DFT results

DFT (PBEsol) predicts that CdV2Te4 (space group C2/m) (on the lattice of MgV2Te4) (remark: without LO-TO splitting) has a highest-frequency Γ mode without LO–TO splitting of 250 cm-1.

optB86b-vdW predicts that TaCo (space group Pm3̄m, No. 221) (on the lattice of VCo) (remark: without LO-TO splitting) has a highest-frequency Γ mode without LO–TO splitting of 239 cm-1.

r2SCAN meta-GGA predicts that BaAl₂TiO₆ (space group R3̄, No. 148) (remark: without LO-TO splitting) has a highest-frequency Γ mode without LO–TO splitting of 674 cm-1.

HSE06 hybrid DFT gives BaSr₂Mg (space group P4/mmm, No. 123) (remark: without LO-TO splitting) a highest-frequency Γ mode without LO–TO splitting of 155 cm-1.

DFT (PBEsol) gives GaAlBAs3 (space group P3m1) (remark: without LO-TO splitting) a highest-frequency Γ mode without LO–TO splitting of 626 cm-1.

MACE-MPA-0 (machine-learned potential) predicts that Ba2Zn2GeSn (space group P-6m2) (remark: without LO-TO splitting) has a highest-frequency Γ mode without LO–TO splitting of 180 cm-1.

SevenNet-l3i5 (machine-learned potential) predicts that La₃CoSn (space group Pm3̄m, No. 221) (+1.6% biaxial strain in the (111) plane) (remark: without LO-TO splitting) has a highest-frequency Γ mode without LO–TO splitting of 149 cm-1.

DFT (PBEsol) gives Al3PAs2 (space group I-4m2) (at 2 GPa) (remark: without LO-TO splitting) a highest-frequency Γ mode without LO–TO splitting of 434 cm-1.

DFT-LDA predicts that ordered Mg₀.₅Hg₀.₅S (space group Pmn2₁, No. 31) (on the lattice of MgHgSe2) (remark: without LO-TO splitting) has a highest-frequency Γ mode without LO–TO splitting of 303 cm-1.

DFT (PBEsol) predicts that NbRh (space group Pm-3m) (on the lattice of MnRh) (remark: without LO-TO splitting) has a highest-frequency Γ mode without LO–TO splitting of 176 cm-1.

DFT (PBEsol) gives RbKO6 (space group C2/m) (remark: without LO-TO splitting) a highest-frequency Γ mode without LO–TO splitting of 1338 cm-1.

DFT (PBEsol) gives KInCl₄ (space group I4̄, No. 82) (remark: without LO-TO splitting) a highest-frequency Γ mode without LO–TO splitting of 317 cm-1.

r2SCAN meta-GGA predicts that Fe3Al2Sn (space group P-3m1) (remark: without LO-TO splitting) has a highest-frequency Γ mode without LO–TO splitting of 303 cm-1.

r2SCAN meta-GGA predicts that AlP (space group P4₂/mnm, No. 136) (on the lattice of AlAs) (remark: without LO-TO splitting) has a highest-frequency Γ mode without LO–TO splitting of 402 cm-1.

MACE-MPA-0 (machine-learned potential) predicts that YPd6Si (space group P4/mmm) (remark: without LO-TO splitting) has a highest-frequency Γ mode without LO–TO splitting of 222 cm-1.

DFT (PBEsol) gives KAuTe₂ (space group P4/mbm, No. 127) (on the lattice of KAuSe2) (remark: without LO-TO splitting) a highest-frequency Γ mode without LO–TO splitting of 199 cm-1.

PET-OMat-S (machine-learned potential) gives CuIr₃ (space group Cmmm, No. 65) (+2.4% uniaxial strain along [100], other dimensions held) (remark: without LO-TO splitting) a highest-frequency Γ mode without LO–TO splitting of 198 cm-1.

DFT (PBEsol) predicts that ordered ZnSe₀.₁₂₅Te₀.₈₇₅ (space group P4̄2m, No. 111) (remark: without LO-TO splitting) has a highest-frequency Γ mode without LO–TO splitting of 207 cm-1.

In experiments on CaCO3 (calcite, R-3c), the highest zone-centre phonon is 1440 cm⁻¹ (powder, film, micro-Raman). r2SCAN meta-GGA predicts that calcite CaCO₃ (space group R3̄c, No. 167) (+2.25% biaxial strain in the (10-10) plane) (remark: without LO-TO splitting) has a highest-frequency Γ mode without LO–TO splitting of 1435 cm-1.

r2SCAN meta-GGA predicts that CsPdCl₃ (space group C2/m, No. 12) (on the lattice of CsPdBr3) (remark: without LO-TO splitting) has a highest-frequency Γ mode without LO–TO splitting of 332 cm-1.

DFT (PBEsol) gives Ce3AlN (space group Pm-3m) (remark: without LO-TO splitting) a highest-frequency Γ mode without LO–TO splitting of 404 cm-1.

rVV10 predicts that As₂S₂Te (space group R3m, No. 160) (on the lattice of Sb2S2Te) (remark: without LO-TO splitting) has a highest-frequency Γ mode without LO–TO splitting of 222 cm-1.

r²SCAN+D3(BJ) predicts that TeOF₂ (space group Pca2₁, No. 29) (remark: without LO-TO splitting) has a highest-frequency Γ mode without LO–TO splitting of 757 cm-1.

DFT (PBEsol) gives LiCaCoH₆ (space group F4̄3m, No. 216) (remark: without LO-TO splitting) a highest-frequency Γ mode without LO–TO splitting of 1888 cm-1.